Compound	Symmetry	System	Method	Remark	Result	measured
HfZr3O8	P-4m2	-	mBJ	-	calculated widest gap near the Fermi level 5.143 eV; calculated gap between filled and empty levels 5.143 eV	-
SrLaAgS2Te	Cmcm, orthorhombic	neutral Te on the S site (TeS), 36-atom cell	DD-PBE0	-	calculated widest gap near the Fermi level 2.181 eV; calculated gap between filled and empty levels 2.181 eV	-
CsFe2S3	C2/m, monoclinic	neutral S vacancy defect (VS) (6-fold site), 24-atom cell	HSE06	-	calculated widest gap near the Fermi level 2.324 eV; calculated gap between filled and empty levels 2.324 eV; net spin moment of the cell 0.000 μB; largest spin moment on one atom 3.242 μB	-
Sn2OF5	C2/m, monoclinic	substitutional P on the O site (PO), 1 in 4	r²SCAN	-	calculated widest gap near the Fermi level 1.621 eV; calculated gap between filled and empty levels 1.621 eV	-
In3GaAl3N7	R3m, rhombohedral	-	HSE06	-	calculated widest gap near the Fermi level 1.673 eV; calculated gap between filled and empty levels 1.673 eV	-
InNbO4	P2/c, monoclinic	substitutional S on the O site (SO) (next to 1 Nb), 1 in 16	PBEsol	-	calculated widest gap near the Fermi level 2.517 eV; calculated gap between filled and empty levels 2.517 eV	-
tetragonal rutile SnO2	-	-	HSE12	-	calculated widest gap near the Fermi level 3.384 eV; calculated gap between filled and empty levels 3.384 eV	band gap = 3.5 eV (approximate)
ZrTiSnS6	-	neutral Sn on the Ti site (SnTi) in a sheet, 36-atom cell	HISS	-	calculated widest gap near the Fermi level 1.905 eV; calculated gap between filled and empty levels 1.905 eV	-
ZrSn2Se6	P-3m1	-	B1WC	-	calculated widest gap near the Fermi level 1.208 eV; calculated gap between filled and empty levels 1.208 eV	-
In2S3	R-3c	Pd substituting for In, 1 in 12	MGGAC	-	calculated widest gap near the Fermi level 0.918 eV; calculated gap between filled and empty levels 0.000 eV	undoped In2S3 (I41/amd): band gap = 2.1 eV
HgZn3Te4	P1	-	PBEsol0	-	calculated widest gap near the Fermi level 2.068 eV; calculated gap between filled and empty levels 2.068 eV	-
Rb2Si2Se5	C2/c, monoclinic	neutral Se vacancy defect (VSe) (site 6 of 6), 36-atom cell	GW (G₀W₀@PBEsol)	-	calculated widest gap near the Fermi level 3.790 eV; calculated gap between filled and empty levels 3.790 eV	-
Na4RuH6	R-3c, rhombohedral	substitutional Mn on the Ru site (MnRu), 1 in 4	PBEsol	doubtful	calculated widest gap near the Fermi level 0.597 eV	-
alpha-Mg2C3	-	-	DD-RSH-CAM	-	calculated widest gap near the Fermi level 2.932 eV; calculated gap between filled and empty levels 2.932 eV	-
AuOCl	R-3, rhombohedral	-	PBEsol	-	calculated widest gap near the Fermi level 1.066 eV; calculated gap between filled and empty levels 1.066 eV	-
α-P3N5	C2/c, monoclinic	substitutional Si on the N site (SiN) (site 3 of 3), 1 in 30	HSE06	-	calculated widest gap near the Fermi level 2.328 eV; calculated gap between filled and empty levels 2.018 eV; net spin moment of the cell 1 μB; largest spin moment on one atom 0.275 μB	P3N5 (amorphous): optical gap = 5.1 eV (film, approximate value)
Sn3PS4F3	R3	-	r²SCAN	-	calculated widest gap near the Fermi level 2.384 eV; calculated gap between filled and empty levels 2.384 eV	-
ordered In0.4Al0.6P0.2As0.8	R3m, rhombohedral	substitutional Ga on the In site (GaIn) (site 2 of 2), 1 in 8	revM11	-	calculated widest gap near the Fermi level 5.892 eV; calculated gap between filled and empty levels 5.892 eV	-
CsAsH	C2/m, monoclinic	neutral H vacancy defect (VH), 54-atom cell	LDA	doubtful: the moment doesn't fit the electron count, so bands are partly filled on this k-mesh	calculated widest gap near the Fermi level 0.416 eV; calculated gap between filled and empty levels 0.000 eV	-
K2PbSSe	P-1, triclinic	substitutional Te on the Se site (TeSe), 1 in 6	HISS	-	calculated widest gap near the Fermi level 1.853 eV; calculated gap between filled and empty levels 1.853 eV	-
Ga4Se3S	Pmn21	-	DD-PBE0	-	calculated widest gap near the Fermi level 1.994 eV; calculated gap between filled and empty levels 1.994 eV	-
Cs3RbHg2Sn2	Pm	Ba substituting for Rb, 1 in 4	HSE06	-	calculated widest gap near the Fermi level 0.450 eV; calculated gap between filled and empty levels 0.000 eV	-
In5Ga2P6As	Cm	Cd substituting for In (site 1 of 5), 20% Cd	r2SCAN+D4	-	calculated widest gap near the Fermi level 1.048 eV; calculated gap between filled and empty levels 0.000 eV	-
CsPdO6I	P312, trigonal	-	HSE06	-	calculated widest gap near the Fermi level 3.292 eV; calculated gap between filled and empty levels 3.292 eV	-
Cu2PtC6N8H6	P-3m1, trigonal	neutral H vacancy defect (VH), 69-atom cell	HISS	doubtful	calculated widest gap near the Fermi level 3.365 eV	-
ordered Cs0.5Rb1.5ZnSn	Pm, monoclinic	substitutional Al on the Zn site (AlZn), 1 in 8	r2SCANh	-	calculated widest gap near the Fermi level 0.659 eV; calculated gap between filled and empty levels 0.659 eV; net spin moment of the cell 1 μB; largest spin moment on one atom 0.059 μB	-
Ag2PbGeS4	Ama2	neutral Ge-on-Pb antisite, 32-atom cell	HSE06	-	calculated widest gap near the Fermi level 2.225 eV; calculated gap between filled and empty levels 2.225 eV	undoped Ag2PbGeS4 (Ama2): band gap = 1.82 eV (absorption onset)
MgCd2Zn3S6	P3m1, trigonal	substitutional Se on the S site (SeS) (site 3 of 6), 1 in 24	HSE06	-	calculated widest gap near the Fermi level 2.382 eV; calculated gap between filled and empty levels 2.382 eV	-
Ca3V2O8	C2/m, monoclinic	substitutional Zr on the vanadium site (Zr_V), 1 in 8	HSE06	doubtful: the cell isn't fully relaxed	calculated widest gap near the Fermi level 3.009 eV; calculated gap between filled and empty levels 2.116 eV; net spin moment of the cell 1 μB; largest spin moment on one atom 0.804 μB	undoped Ca3V2O8 (R3c): band gap = 3.55 eV (powder, UV-vis diffuse reflectance)
Mg2SiO4	P-3m1, trigonal	-	HSE06	-	calculated widest gap near the Fermi level 6.661 eV; calculated gap between filled and empty levels 6.661 eV	Mg2SiO4 (forsterite, Pnma): band gap = 8.8 eV (298 K, approximate value)
KLaTi2O6	P4/mmm, tetragonal	substitutional N on the O site (NO) (site 3 of 3), 1 in 24	r²SCAN	-	calculated widest gap near the Fermi level 1.559 eV; calculated gap between filled and empty levels 0.000 eV	-
hexagonal Rb2GeF6	P63mc, hexagonal	neutral F vacancy defect (VF) (5-fold site), 36-atom cell	LC-ωPBE	doubtful	calculated widest gap near the Fermi level 7.681 eV	-